Simulation summary

compound & space group & method & remark & calculated energy band gap [eV] & experiment \\
\hline
Ag$_{2}$HgSiTe$_{4}$ & I$\bar{4}$2m & HSE06 hybrid DFT & - & 0.68 & - \\
ZnIn$_{4}$ON$_{4}$ & R3m & HSE06 hybrid DFT & - & 0.49 & - \\
NdWN$_{3}$ & Pna2$_{1}$ & HSE06 hybrid DFT & 4f levels left out & 1.79 & - \\
LuScAl$_{2}$O$_{6}$ & P2$_{1}$/m & HSE06 hybrid DFT & - & 6.77 & - \\
LiLaAlSbO6 & P312 & r2SCAN meta-GGA & - & 4.41 & - \\
ordered Ge$_{0.75}$Si$_{0.25}$O$_{2}$ & Immm & evGW0 & - & 5.51 & - \\
MgSiAs2 & Pna21 & DD-RSH-CAM with spin-orbit coupling & - & 2.15 & MgSiAs2 (I-42d): band gap = 1.83 eV \\
Cs$_{2}$CoUO$_{6}$ & Immm & r2SCAN+U & - & 1.25 & - \\
Mg$_{8}$TiSn$_{7}$N$_{16}$ & P1 & r2SCAN meta-GGA & - & 1.96 & - \\
LiNbO2 & P63/mmc & r2SCAN meta-GGA & - & 1.84 & - \\
SrHfTi2O7 & I-4m2 & HSE06 hybrid DFT & - & 3.45 & - \\
B4CN2 & Imma & r2SCAN meta-GGA & - & 0.00 & - \\
Sc$_{2}$O$_{3}$ & Pbcn & DD-r2SCANH & - & 6.23 & Sc2O3 (Ia-3): band gap = 5.9 eV (single crystal) \\
WRe$_{3}$ & P6$_{3}$/mmc & r2SCAN meta-GGA & - & 0.00 & - \\
Cs$_{2}$Rb$_{8}$Cr$_{11}$Te$_{16}$ & P1 & HSE06 hybrid DFT & - & 1.57 & - \\
BeGa2O4 & Pnma & HSE06 hybrid DFT & - & 4.93 & - \\
alpha-AlF3 & R-3c & an optimally tuned hybrid & - & 14.54 & band gap = 11.0 eV (approximate value) \\
SiTeS & P21/c & HSE06 hybrid DFT & - & 2.52 & - \\
NaLu$_{6}$Bi$_{2}$MgTe$_{6}$ & P3m1 & r2SCAN meta-GGA & - & 0.00 & - \\
Hf$_{2}$Mo$_{3}$Si & R$\bar{3}$m & r2SCAN meta-GGA & - & 0.00 & - \\
double perovskite K$_{2}$NaAlH$_{6}$ & - & HSE06 hybrid DFT & - & 3.55 & - \\
Li$_{4}$UO$_{5}$ & I4/m & HSE06 hybrid DFT & - & 4.04 & - \\
B$_{4}$O$_{3}$N$_{2}$ & Fmm2 & HSE06 hybrid DFT & - & 5.59 & - \\
BaN$_{4}$ & P4$_{2}$/mnm & r2SCAN meta-GGA & - & 0.00 & - \\
Ti$_{5}$Be$_{2}$B$_{8}$ & P2/m & r2SCAN meta-GGA & - & 0.00 & - \\
BaGe2PN5 & P212121 & HSE06 hybrid DFT & - & 4.06 & - \\
CaNiCo2O6 & Pnma & r2SCAN+rVV10 & - & 0.30 & - \\
TlCuPTeSe$_{2}$ & P2$_{1}$/c & r2SCAN meta-GGA & - & 1.65 & - \\
ordered Cs$_{0.5}$K$_{0.5}$I & Fd$\bar{3}$m & G0W0 with spin-orbit coupling & - & 6.15 & - \\
trirutile-type Bi$_{2}$MgO$_{6}$ & - & HSE06 hybrid DFT & - & 1.04 & band gap = 1.8 eV (powder, optical band gap) \\
IrSbTe & P2$_{1}$3 & HSE06 hybrid DFT & - & 1.26 & - \\
AgAu4I5 & C2221 & HSEsol & - & 2.92 & - \\